Calculated properties

crystal; symmetry; system; functional; calculated band gap Eg [eV]; experiment
rock-salt SnSe; Fm-3m; -; PBE; 0.00; SnSe (orthorhombic GeS type, Pnma): band gap 0.9 eV
cubic ordered Ti₀.₅Zr₀.₅Ni; Fm3̄m, #225; constrained to the TiNi₂Al lattice; RPBE; 0.00; -
cubic LaPb₃; Pm3̄m, #221; -; PBE+D3(BJ); 0.00; band gap 0 eV (Cu3Au type, a metal, no gap)
tetragonal MgPb₂S₂Se; I4/mmm, #139; -; PBE; 0.99; -